Cd3Zn2S2Se3 in Cm, (010) surface, 6.2 Å film | PBE | electron affinity: 4.09 eV
Pb2SSe in P2/m, (110) surface, 11.0 Å film | LDA | electron affinity: 4.22 eV
orthorhombic SiP, sheet, 2-layer slab | LDA | electron affinity: 4.30 eV
α-quartz SiO2 in P3221, (0001) surface, 5.4 Å film | PBE+D3(BJ) | electron affinity: 4.69 eV [measured: SiO2 (phase not stated): electron affinity 0.9 eV]
monoclinic InSe, sheet, 3-layer slab | PBEsol+D3 | electron affinity: 4.21 eV [measured: InSe (layered, R3m): electron affinity 4.45 eV (few layers)]
6H-ZnS in P63mc, (10-10) slab, 4.4-Å-thick slab | PBE | electron affinity: 4.22 eV [measured: ZnS (phase not stated): electron affinity 3.82 eV (300 K)]
WSeTe in P-3m1, sheet, 3-layer slab | PBE (remark: doubtful) | electron affinity: 3.42 eV
ZnO, (10-10) film, about 11 Å thick, with Cd for the outermost Zn | optB88-vdW | electron affinity: 4.79 eV
WZ AlAs, (11-20) slab, 12.0-Å-thick slab | PBE | electron affinity: 3.69 eV [measured: AlAs (F-43m): electron affinity 3.5 eV (300 K)]
GeSb2SeTe3 in R3m, sheet, 1 layer | HSE06 (remark: doubtful) | electron affinity: 4.80 eV
ordered Mg0.5Zn0.5O in R-3m, (10-10) slab, 3.5-Å-thick slab | PBE | electron affinity: 4.08 eV
PbSnSe2 in P4/nmm, (100) slab, 4.3-Å-thick slab | PBE | electron affinity: 3.44 eV
RbInTe2 in I4/mcm, (101) slab, 11.3-Å-thick slab | r2SCAN | electron affinity: 3.20 eV
TiSiC2 in P63mc, (10-10) surface, 5.6 Å film | LDA | electron affinity: 4.46 eV
CaMg2I6, neutral Mg vacancy in a sheet, 27-atom cell | HSE06 (remark: doubtful) | electron affinity: 4.41 eV
ordered Ba0.5Sr0.5O, (11-20) film, thickness ≈ 8 Å, indexed as {110} in the underlying cubic cell, Mg substituted for the outermost Ba | PBE | electron affinity: 2.13 eV
BiSbTe3, indium replacing bismuth in a sheet, 1 out of 4 | HSE06@PBE (remark: doubtful) | electron affinity: 4.45 eV
delafossite LaCuO2 in R-3m, (11-20) slab, 5.7-Å-thick slab | PBE | electron affinity: 1.51 eV
ordered Sn0.25Si0.75 in Fmm2, (010) slab, H-terminated 14.4 Å slab | PBEsol | electron affinity: 3.95 eV
CuPt-type GaAs0.5Sb0.5, (11-20) slab, 8.3-Å-thick slab | RPBE | electron affinity: 3.80 eV
epsilon-Lu2S3, (0001) slab, 6.0-Å-thick slab | r2SCAN | electron affinity: 2.55 eV
BN, sheet | WC | electron affinity: 1.22 eV
ordered Mg0.5Zn0.5F2, (100) film, approximately 13 Å in thickness, {110}-oriented in the parent tetragonal frame, bromine in place of the outermost fluorine | PBE | electron affinity: 5.36 eV
HfZrTiS6 in R3, sheet, layer count 1 | PBE+D3(BJ) | electron affinity: 5.49 eV